crystal  symmetry  system  method  remark  volume [Å³ per atom]  lab value
Co2Au6Ni  Fmmm  -  r2SCAN  -  15.6  -
V3GaC  Cmcm  -  PBEsol  -  11.9  -
CdZn2SeTe2  P3m1  +1.5% [11-20] uniaxial strain  MACE-MPA-0 (machine-learned potential)  -  30.2  -
Ca4Ga6O12S  I-43m  -  SevenNet-l3i5+D3(BJ) (machine-learned potential)  -  17.2  -
SrYFe2O5  P4/mmm  -  N12  doubtful  11.3  -
AuIn2BiSe2  I-4m2  -  r2SCAN  -  31.1  -
Te (tellurium)  P3121  -  HSE06  -  36.3  volume = 33.94 Å³/atom (diffraction)
ZnGa2Se4  Fd-3m  -3% uniaxial strain along [110]  HSE06  -  21.7  -
HfZrVTe6  Cm  collinear AFM, moments changing sign from one (001) plane to the next  r2SCAN+D3(BJ)  -  29.1  -
Pt3O4 (triplatinum tetroxide)  Pm-3n  -1% [001] uniaxial strain  PBEsol  -  12.4  -
BaNiPb3  I4mm  -  BEEF-vdW  -  29.9  -
PbMgSn2Se4  Cmmm  -  r2SCAN  -  26.1  -